Simulation summary

Ga4P3Sb (I-42m), S substituting for P (site 2 of 2), 1 in 12
functional: PBEsol+D3(BJ)
calculated widest DOS gap near the Fermi level E_F: 0.854 eV
calculated energy of the lowest unoccupied state relative to the highest occupied state: 0.000 eV

zircon-type ScVO4 (I4_1/amd, no. 141)
functional: PBE0
calculated widest DOS gap near the Fermi level E_F: 5.015 eV
calculated energy of the lowest unoccupied state relative to the highest occupied state: 5.015 eV
lab value: optical gap 3.49 eV (77 K, lowest band of the luminescence excitation spectrum)

stannite-type Ag2ZnSnS4, Te substitutional on S, 1 in 16
functional: DD-RSH-CAM
calculated widest DOS gap near the Fermi level E_F: 1.224 eV
calculated energy of the lowest unoccupied state relative to the highest occupied state: 1.224 eV

C2 Si1 Ti1 (P-4m2, no. 115), neutral interstitial Li, 32-atom cell
functional: HSE
calculated widest DOS gap near the Fermi level E_F: 1.677 eV
calculated energy of the lowest unoccupied state relative to the highest occupied state: 0.000 eV

Al3 As2 In3 Sb4 (Cm, no. 8), Te substitutional on Sb (site 4 of 4), 12.5% Te
functional: HSE
calculated widest DOS gap near the Fermi level E_F: 0.469 eV
calculated energy of the lowest unoccupied state relative to the highest occupied state: 0.000 eV

chalcopyrite ZnSnP2 (I-42d, no. 122), Cu substitutional on Sn, 1 in 8
functional: HSE
calculated widest DOS gap near the Fermi level E_F: 1.419 eV
calculated energy of the lowest unoccupied state relative to the highest occupied state: 0.000 eV
lab value: undoped ZnSnP2 (chalcopyrite, I-42d): band gap 1.66 eV (at Γ)

In7GaTe2Se6 (Pm), neutral Se vacancy (site 3 of 6), 32-atom cell
functional: HSE06+D3(BJ)
calculated widest DOS gap near the Fermi level E_F: 0.804 eV
calculated energy of the lowest unoccupied state relative to the highest occupied state: 0.804 eV

F2 Na1 O2 V1 (P2_1, no. 4)
functional: r2SCAN+rVV10
calculated widest DOS gap near the Fermi level E_F: 2.594 eV
calculated energy of the lowest unoccupied state relative to the highest occupied state: 2.594 eV

layered LiNbO2, Co substitutional on Li, 1 in 8
functional: HSEsol
calculated widest DOS gap near the Fermi level E_F: 1.889 eV
calculated energy of the lowest unoccupied state relative to the highest occupied state: 1.889 eV
cell spin magnetic moment: 2 μB
maximum local spin moment: 1.926 μB

Bi1 Ga1 O3 (P2_1/c, no. 14), neutral O-site vacancy (next to 2 Ga), 40-atom cell
functional: GGA-PBEsol
calculated widest DOS gap near the Fermi level E_F: 2.005 eV
calculated energy of the lowest unoccupied state relative to the highest occupied state: 2.005 eV

Al2 Se4 Te1 (I4/m, no. 87), Cl substitutional on Se, 1 in 16
functional: M08-HX
calculated widest DOS gap near the Fermi level E_F: 3.765 eV
calculated energy of the lowest unoccupied state relative to the highest occupied state: 3.765 eV
cell spin magnetic moment: 1 μB
maximum local spin moment: 0.605 μB

chalcostibite CuSbS2, Cr substitutional on Cu, 1 in 8
functional: r2SCANh
calculated widest DOS gap near the Fermi level E_F: 0.797 eV
calculated energy of the lowest unoccupied state relative to the highest occupied state: 0.797 eV
cell spin magnetic moment: 5 μB
maximum local spin moment: 3.820 μB
lab value: undoped CuSbS2 (Pnma): band gap 1.5 eV (approximate)